DFT results

| formula | symmetry | system | theory | volume [Å³/atom] | experiment |
|---|---|---|---|---|---|
| KAlO2 | Fd-3m | - | r²SCAN | 15.9 | KAlO2 (Pbca): volume 14.35 Å³/atom (diffraction) |
| TlMgPO4·6H2O | Pmn2_1 | - | r²SCAN+rVV10 | 9.2 | - |
| Cd2Ge2As3N | C2 | - | r²SCAN | 21.6 | - |
| Na2AgF4 | P2_1/c | - | r²SCAN | 13.4 | - |
| L12 Fe3Ni | - | - | r²SCAN | 11.7 | - |
| BaSeF | Cmce | - | r²SCAN+rVV10 | 25.2 | - |
| Na4RuO4 | P-1 | - | r²SCAN | 14.0 | - |
| AlSbSe3 | Pmc2_1 | - | HSE06+D3 | 24.9 | - |
| Al2TeS2 | I4_1md | - | r²SCAN | 25.8 | - |
| PtIn2 | Fm-3m | - | r²SCAN | 21.9 | volume 21.48 Å³/atom (diffraction) |
| Ti6Al2N | I4/mmm | - | r²SCAN | 15.1 | - |
| hawleyite (CdS) | - | without spin polarization | r²SCAN | 25.4 | CdS (F-43m): volume 24.81 Å³/atom (diffraction) |